tetragonal CeRhCd2In3 [P-4m2, tetragonal], +1% biaxial strain in the (100) plane / PBEsol / cell length c: 7.510 angstrom / ρ_calc: 8.465 g/cm³ / mean distance to the closest neighbouring atom: 2.861 angstrom / minimum first-shell coordination distance d_min of Rh: 2.694 angstrom / longest Rh bond length in the first coordination shell: 2.773 angstrom / ε_⊥ (normal to the (100) plane): -0.716 %
AlB2-type YB2 [P6/mmm], -3% uniaxial strain along [11-20] / PBEsol / cell length c: 3.848 angstrom / ρ_calc: 5.285 g/cm³ / mean distance to the closest neighbouring atom: 2.118 angstrom / minimum first-shell coordination distance d_min of Y: 2.671 angstrom / longest Y bond length in the first coordination shell: 2.695 angstrom / average transverse strain: 0.460 % [measured: unstrained YB2 (AlB2 type, P6/mmm): density = 5.07 g/cm³ (X-ray density); unstrained YB2 (C32, P6/mmm): c = 3.825 Å]
NdOCl [P4/nmm], +1% uniaxial strain along [100] / PBEsol / cell length c: 6.668 angstrom / ρ_calc: 6.171 g/cm³ / mean distance to the closest neighbouring atom: 2.545 angstrom / minimum first-shell coordination distance d_min of Cl: 3.049 angstrom / longest Cl bond length in the first coordination shell: 3.996 angstrom / average transverse strain: -0.304 % [measured: unstrained NdOCl (PbFCl type, P4/nmm): a = 4.025, c = 6.775 Å (298 K)]
W3MoFe8 [P3m1], +2% biaxial strain in the (10-10) plane / PBE (remark: doubtful) / cell length c: 7.935 angstrom / ρ_calc: 12.07 g/cm³ / mean distance to the closest neighbouring atom: 2.442 angstrom / minimum first-shell coordination distance d_min of Fe: 2.269 angstrom / longest Fe bond length in the first coordination shell: 2.429 angstrom / ε_⊥ (normal to the (10-10) plane): -1.274 %
tetragonal Hf5TiN6 [P4/mmm, tetragonal], -2% uniaxial strain along [100] / PBEsol / cell length c: 13.42 angstrom / ρ_calc: 12.94 g/cm³ / mean distance to the closest neighbouring atom: 2.190 angstrom / minimum first-shell coordination distance d_min of Hf: 2.144 angstrom / longest Hf bond length in the first coordination shell: 2.292 angstrom / average transverse strain: 0.561 %
Ge2ScGaTe5 [R3m] / rev-vdW-DF2 (remark: doubtful) / cell length c: 52.41 angstrom
Zr3Si5C8 [P-4], +0.5% biaxial strain in the (100) plane / LDA / cell length c: 8.988 angstrom / ρ_calc: 4.370 g/cm³ / mean distance to the closest neighbouring atom: 1.942 angstrom / minimum first-shell coordination distance d_min of C: 1.887 angstrom / longest C bond length in the first coordination shell: 2.151 angstrom / ε_⊥ (normal to the (100) plane): -0.572 %
tetragonal Pb2SnTiO6 [P4mm, tetragonal], -2% uniaxial strain along [100] / PBEsol / cell length c: 4.227 angstrom / ρ_calc: 8.577 g/cm³ / mean distance to the closest neighbouring atom: 2.044 angstrom / minimum first-shell coordination distance d_min of O: 1.760 angstrom / longest O bond length in the first coordination shell: 2.205 angstrom / average transverse strain: 0.771 %
tetragonal InAuSb2 [P-4m2, tetragonal] / PBE (remark: doubtful) / cell length c: 6.205 angstrom
trigonal InAl5Sb6 [P31m, trigonal], +1.2% biaxial strain in the (10-10) plane / PBE / cell length c: 7.394 angstrom / ρ_calc: 4.282 g/cm³ / mean distance to the closest neighbouring atom: 2.718 angstrom / minimum first-shell coordination distance d_min of Al: 2.688 angstrom / longest Al bond length in the first coordination shell: 2.736 angstrom / ε_⊥ (normal to the (10-10) plane): -0.701 %
tetragonal Sr2Fe2OS2F2 [I4/mmm, tetragonal], +1% uniaxial strain along [100] / PBE / cell length c: 18.21 angstrom / ρ_calc: 4.521 g/cm³ / mean distance to the closest neighbouring atom: 2.357 angstrom / minimum first-shell coordination distance d_min of F: 2.485 angstrom / longest F bond length in the first coordination shell: 2.500 angstrom / average transverse strain: -0.347 % [measured: unstrained Sr2Fe2OS2F2 (I4/mmm): a = 4.04, c = 17.998 Å (293 K, X-ray diffraction)]
hexagonal MoN [P63/mmc, hexagonal], -0.8% biaxial strain in the (10-10) plane / PBE / cell length c: 11.31 angstrom / ρ_calc: 9.145 g/cm³ / mean distance to the closest neighbouring atom: 2.154 angstrom / minimum first-shell coordination distance d_min of Mo: 2.139 angstrom / longest Mo bond length in the first coordination shell: 2.205 angstrom / ε_⊥ (normal to the (10-10) plane): 0.551 % [measured: unstrained MoN (hexagonal): density = 9.2 g/cm³ (298 K)]
rhombohedral In2S3 [R-3m, rhombohedral], +2% uniaxial strain along [1-100] / PBE+D3(BJ) / cell length c: 26.21 angstrom / ρ_calc: 4.862 g/cm³ / mean distance to the closest neighbouring atom: 2.581 angstrom / minimum first-shell coordination distance d_min of In: 2.524 angstrom / longest In bond length in the first coordination shell: 2.888 angstrom / average transverse strain: -0.618 % [measured: unstrained In2S3 (β, I41/amd): density = 4.63 g/cm³ (300 K)]
rhombohedral LiAsF6 [R-3, rhombohedral], -2% uniaxial strain along [11-20] / PBEsol / cell length c: 13.27 angstrom / ρ_calc: 3.375 g/cm³ / mean distance to the closest neighbouring atom: 1.803 angstrom / minimum first-shell coordination distance d_min of As: 1.770 angstrom / longest As bond length in the first coordination shell: 1.771 angstrom / average transverse strain: 0.167 % [measured: unstrained LiAsF6 (R-3): a = 5.016, c = 13.028 Å (powder XRD)]
hexagonal LiCdC12 [P6/mmm, hexagonal] / PBE (remark: doubtful) / cell length c: 12.27 angstrom / mean bond length between the Cd site and its 18 nearest neighbours: 4.410 angstrom
tetragonal LuTaO4 [P-4m2, tetragonal] / PBEsol (remark: doubtful) / cell length c: 5.226 angstrom / mean distance to the closest neighbouring atom: 2.067 angstrom / longest O bond length in the first coordination shell: 2.537 angstrom
FeCoNi [I4mm], +1% biaxial strain in the (100) plane / PBE / cell length c: 10.94 angstrom / ρ_calc: 8.482 g/cm³ / mean distance to the closest neighbouring atom: 2.469 angstrom / minimum first-shell coordination distance d_min of Fe: 2.469 angstrom / longest Fe bond length in the first coordination shell: 2.562 angstrom / ε_⊥ (normal to the (100) plane): -0.837 %
trigonal MoSiC2 [P3m1, trigonal], +1.6% biaxial strain in the (10-10) plane / LDA / cell length c: 11.09 angstrom / ρ_calc: 5.418 g/cm³ / mean distance to the closest neighbouring atom: 1.909 angstrom / minimum first-shell coordination distance d_min of C: 1.865 angstrom / longest C bond length in the first coordination shell: 2.118 angstrom / ε_⊥ (normal to the (10-10) plane): -1.351 %
In3GaO6 [R3], -1.6% biaxial strain in the (10-10) plane / PBEsol / cell length c: 14.00 angstrom / ρ_calc: 7.217 g/cm³ / mean distance to the closest neighbouring atom: 2.034 angstrom / minimum first-shell coordination distance d_min of In: 2.090 angstrom / longest In bond length in the first coordination shell: 2.290 angstrom / ε_⊥ (normal to the (10-10) plane): 1.499 %
Ti2CS2 [I4/mmm], +1% biaxial strain in the (001) plane / PBE+D3(BJ) (remark: doubtful) / cell length c: 10.00 angstrom
rhombohedral CuAg7O4 [R-3m, rhombohedral], -1% biaxial strain in the (10-10) plane / PBE / cell length c: 14.96 angstrom / ρ_calc: 6.879 g/cm³ / mean distance to the closest neighbouring atom: 2.025 angstrom / minimum first-shell coordination distance d_min of Ag: 2.061 angstrom / longest Ag bond length in the first coordination shell: 2.137 angstrom / ε_⊥ (normal to the (10-10) plane): 1.742 %
rhombohedral TaNbCN [R3m, rhombohedral], -1% biaxial strain in the (10-10) plane / PBEsol / cell length c: 15.22 angstrom / ρ_calc: 11.64 g/cm³ / mean distance to the closest neighbouring atom: 2.168 angstrom / minimum first-shell coordination distance d_min of Nb: 2.157 angstrom / longest Nb bond length in the first coordination shell: 2.285 angstrom / ε_⊥ (normal to the (10-10) plane): 0.683 %
HfWN2 [P-6m2], at 7.5 GPa / PBEsol (remark: doubtful) / cell length c: 5.614 angstrom / mean bond length between the Hf site and its 6 nearest neighbours: 2.270 angstrom
tetragonal YSc2AlN4 [I4/mmm, tetragonal], +1% uniaxial strain along [100] / PBEsol / cell length c: 8.759 angstrom / ρ_calc: 4.722 g/cm³ / mean distance to the closest neighbouring atom: 2.136 angstrom / minimum first-shell coordination distance d_min of Sc: 2.187 angstrom / longest Sc bond length in the first coordination shell: 2.313 angstrom / average transverse strain: -0.199 %
tetragonal SnF2 [P41212, tetragonal], +1.6% uniaxial strain along [100] / PBE (remark: doubtful) / cell length c: 8.574 angstrom / mean distance to the closest neighbouring atom: 2.119 angstrom / minimum first-shell coordination distance d_min of Sn: 2.119 angstrom
2H-SiC [P63mc, hexagonal], -0.8% biaxial strain in the (10-10) plane / PBEsol / cell length c: 5.017 angstrom / ρ_calc: 3.245 g/cm³ / mean distance to the closest neighbouring atom: 1.878 angstrom / minimum first-shell coordination distance d_min of Si: 1.878 angstrom / longest Si bond length in the first coordination shell: 1.888 angstrom / ε_⊥ (normal to the (10-10) plane): 0.282 % [measured: unstrained SiC (2H wurtzite, P63mc): a = 3.079, c = 5.053 Å (single crystal, X-ray diffraction), density = 3.2 g/cm³ (single crystal, X-ray density, X-ray diffraction)]
hexagonal CuO [P63/mmc, hexagonal], +3% biaxial strain in the (0001) plane / PBE+D3(BJ) (remark: doubtful) / cell length c: 16.17 angstrom
rhombohedral Sc6InN7 [R-3m, rhombohedral], +2.25% uniaxial strain along [11-20] / PBE / cell length c: 54.73 angstrom / ρ_calc: 4.807 g/cm³ / mean distance to the closest neighbouring atom: 2.251 angstrom / minimum first-shell coordination distance d_min of Sc: 2.234 angstrom / longest Sc bond length in the first coordination shell: 2.299 angstrom / average transverse strain: -0.428 %
tetragonal ordered W0.5Mo0.5O3 [P4/n, tetragonal], -1% uniaxial strain along [100] / PBEsol / cell length c: 7.954 angstrom / ρ_calc: 5.835 g/cm³ / mean distance to the closest neighbouring atom: 1.815 angstrom / minimum first-shell coordination distance d_min of Mo: 1.730 angstrom / longest Mo bond length in the first coordination shell: 1.892 angstrom / average transverse strain: 0.106 %
tetragonal Ba2TaSnO6 [P4/mmm, tetragonal], +1.2% biaxial strain in the (100) plane / PBEsol / cell length c: 8.531 angstrom / ρ_calc: 7.538 g/cm³ / mean distance to the closest neighbouring atom: 2.215 angstrom / minimum first-shell coordination distance d_min of Ba: 2.941 angstrom / longest Ba bond length in the first coordination shell: 3.018 angstrom / ε_⊥ (normal to the (100) plane): -0.623 %
hexagonal Li3Bi [P63/mmc, hexagonal], +1.6% uniaxial strain along [11-20] / PBEsol / cell length c: 8.426 angstrom / ρ_calc: 4.592 g/cm³ / mean distance to the closest neighbouring atom: 2.740 angstrom / minimum first-shell coordination distance d_min of Li: 2.739 angstrom / longest Li bond length in the first coordination shell: 3.134 angstrom / average transverse strain: -0.173 % [measured: unstrained Li3Bi (cubic, Fm-3m): density = 5.03 g/cm³ (X-ray)]
Mn2SSe [R-3m], +2.4% biaxial strain in the (11-20) plane / PBEsol (remark: not the ground state) / cell length c: 18.02 angstrom / ρ_calc: 5.444 g/cm³ / mean distance to the closest neighbouring atom: 2.515 angstrom / minimum first-shell coordination distance d_min of Mn: 2.481 angstrom / longest Mn bond length in the first coordination shell: 2.669 angstrom / ε_⊥ (normal to the (11-20) plane): -1.395 %